Computed values

MnP-type molybdenum monoarsenide
functional: r2SCAN
incompressibility: 179 GPa

CaZn15O16 (space group Cm)
functional: B3LYP
formation energy from the elements: -1.8 eV per atom

Y3Si6N11(110) slab (space group P4bm)
functional: r2SCAN
specific surface energy: 2.5 J m⁻²

Ba12PtAu6 (space group R-3)
functional: r²SCAN+rVV10
shear modulus: 8 GPa
modulus of elasticity in tension: 21 GPa

Ho2MgTe4(100) slab (space group Fd-3m)
functional: r²SCAN+rVV10
remark: may be polar
specific surface energy: 0.6 J m⁻²

La3CuSn2(001) slab (space group Pnma)
functional: PBEsol
vacuum work function: 3.2 eV

Sr8Al12O24TeSe (space group P-43m)
functional: HSE06
calculated band gap with SOC: 3.70 eV
density: 3.28 g/cm^3
energy relative to the most stable decomposition products: 2 meV per atom

Tm2Sn2O7 (space group Fd-3m)
functional: the study of doping limits (r²SCAN, against HSE06's band edges)
n-type dopability limit below the conduction-band minimum (CBM): 0.49 eV
p-type doping limit above the VBM: 1.03 eV

dhcp lanthanum(10-12) slab
functional: r2SCAN
vacuum work function: 2.9 eV
experiment: La (P63/mmc): work function 3.5 eV (photoelectric measurement)

CdAlSbS (space group R3m)
functional: HSE06
calculated Eg (direct): 1.02 eV
calculated band gap with SOC: 0.81 eV
density: 4.45 g/cm^3
energy relative to the most stable decomposition products: 14 meV per atom

CdInPS (space group R3m), Zn on In's site
functional: the study of a defect (r²SCAN+rVV10, against HSE06's band edges)
ΔEf of the defect at midgap under optimal growth conditions for its formation: 0.56 eV

behierite (tantalum borate), (100) facet
functional: r2SCAN
r2SCAN molecular adsorption energy of H2: -0.13 eV